## CaZnO2 (P3121)
DFT (r2SCAN) results
energy of formation: -2.3 eV/atom

## Y2Pt6Si (R-3m)
mBEEF results
remark: doubtful: it includes the strain energy of another functional's geometry
energy of formation: -1.2 eV/atom

## MoW3Os2Te8 (P1)
r2SCAN+rVV10 results
remark: doubtful: it includes the strain energy of another functional's geometry
energy of formation: -0.2 eV/atom

## La4Zn4SiGe3 (Imm2)
DFT (LDA) results
remark: doubtful: it includes the strain energy of another functional's geometry
energy of formation: -0.7 eV/atom

## Ra2IBr7 (P1)
SCAN+rVV10 results
remark: doubtful: it includes the strain energy of another functional's geometry
energy of formation: -1.7 eV/atom

## NaHF2 (Pnnm)
SevenNet-0 (machine-learned potential) results
energy of formation: -2.2 eV/atom
measured: NaHF2 (R-3m): formation enthalpy -920.5 kJ/mol (298.15 K, evaluated thermochemical table)

## HfV2WN2 (P4mm)
MS1 results
remark: doubtful: it includes the strain energy of another functional's geometry
energy of formation: -0.7 eV/atom

## BaLaCuS3 (Cmcm)
DFT-PBEsol results
energy of formation: -1.8 eV/atom

## CsRbNa4AsP (C2)
WC results
remark: doubtful: it includes the strain energy of another functional's geometry
energy of formation: -0.3 eV/atom

## Ba2Pt2Al (R-3m)
MS0 results
remark: doubtful: it includes the strain energy of another functional's geometry
energy of formation: -0.8 eV/atom

## Y3NiIn3Sn2 (P-62m)
mBEEF results
remark: doubtful: it includes the strain energy of another functional's geometry
energy of formation: -0.7 eV/atom

## Ba2H3I (P-3m1)
DFT (r2SCAN) results
energy of formation: -1.1 eV/atom

## U4SbPN4 (Cmmm)
hybrid DFT (HSE06) results
remark: doubtful: it includes the strain energy of another functional's geometry
energy of formation: -1.5 eV/atom

## Mg4Zr3TiO12 (P-1)
MACE-MPA-0 (machine-learned potential) results
energy of formation: -3.1 eV/atom

## Zn4Se5O3 (P-43m)
mBEEF results
energy of formation: 0.2 eV/atom

## Pt3S2Te3Se, two-dimensional structure
AM05 results
remark: doubtful: it includes the strain energy of another functional's geometry
energy of formation: -0.2 eV/atom